First-principles data

HSE06 run on RbPuWO6 [Imma] finished: theoretical band gap Eg = 2.4 eV
r2SCAN + spin-orbit coupling run on C₁₂H₁₁NO₇ [P1̄, no. 2] finished: valence-band spin splitting = 0.00 meV, spin-splitting parameter α of the valence band = 0.00 eV Å, spin splitting of the conduction band = 0.00 meV, coefficient α of the linear-in-k spin splitting in the conduction band = 0.00 eV Å
r2SCAN+U run on K₂Cu₃Zn(PO₄)₃F [P2₁/m, no. 11] finished: mean atomic volume = 13 A^3/atom [measured: volume 12.63 Å³/atom (293 K, diffraction)]
r2SCAN run on VMo₁₄Cr [P4/mmm, no. 123] finished: shortest Mo–Cr distance = 2.69 Å, distance between nearest molybdenum atoms = 2.69 Å, shortest V–Mo distance = 2.70 Å
r2SCAN+rVV10 run on CaInP [Pnma, no. 62] finished: energy above the convex hull = 95 meV/atom, cohesive energy = 3.63 eV atom⁻¹, calculated density = 4.07 g/cm³
r2SCAN run on YV₂Co₂ [I4/mmm, no. 139] finished: volume-normalised absorption cross-section of a small spherical particle in water over 400–700 nm = 10 μm²/μm³, volume-normalised absorption cross-section of a small spherical particle in water over 700–1350 nm = 4.6 μm²/μm³
HSE06 run on C20H8NiS12 [P-1] finished: theoretical band gap Eg = 0.1 eV
r2SCAN+rVV10 run on ZnN₆O₁₄ [Fdd2, no. 43] finished: theoretical band gap Eg = 1.7 eV
r2SCAN run on CoRu₄Ir₄ [I4/mmm, no. 139] finished: average imaginary part of the interband relative permittivity (800–2500 nm) = 96
r2SCAN+rVV10 run on hydromagnesite (Mg₅(CO₃)₄(OH)₂·4H₂O) finished: electron effective mass along the b axis = 0.60 m_0, me*[001] = 0.62 m_0, electron effective mass perpendicular to the bc plane = 0.72 m_0
r2SCAN+rVV10 run on Cs₂AgICl₄ [Imma, no. 74] finished: main component Vzz of the EFG tensor at Ag = -18.2 ×10²¹ V/m², η of the EFG at Ag = 0.22, main component Vzz of the EFG tensor at I = 192 ×10²¹ V/m², η of the EFG at I = 0.01, I NQCC (absolute value) = 3200 MHz, frequency of the uppermost I NQR line = 960 MHz
r2SCAN+rVV10 run on AgScP2S6 [P-31c] finished: rate of change of the band gap with pressure = -61.6 meV/GPa, theoretical ∂Eg/∂(ln V) = 1.54 eV, theoretical derivative of the smallest direct gap with respect to ln V = 1.21 eV, bulk modulus = 25.1 GPa
r2SCAN+rVV10 run on hydrazine bisborane (H₁₀B₂N₂) [Pc, no. 7] finished: electron mass 4° off the a-axis = 0.95 m_0, electron effective mass along the b axis = 1.1 m_0, conduction-band effective mass at 4° from the normal to the (001) plane = 4.2 m_0
r2SCAN run on LaSc₂Mg₉ [R3̄m, no. 166] finished: Sc NQCC (absolute value) = 2.63 MHz, frequency of the uppermost Sc NQR line = 0.564 MHz
r2SCAN+rVV10 shifted to the HSE06 gap run on SrAgTeI [R3̄m, no. 166] finished: refractive index extrapolated to infinite wavelength = 2.34, ε∞ = 5.48, index of refraction at 589 nm = 2.53, long-wavelength birefringence = 0.033, optical birefringence at 589 nm = 0.071, photon energy hν at the 1 per micron onset of direct absorption = 2.63 eV
r2SCAN+rVV10 run on RbLiCdTe₂ [I4̄m2, no. 119] finished: hole effective mass in the ab plane = 2.2 m_0, m*h,∥c = 0.32 m_0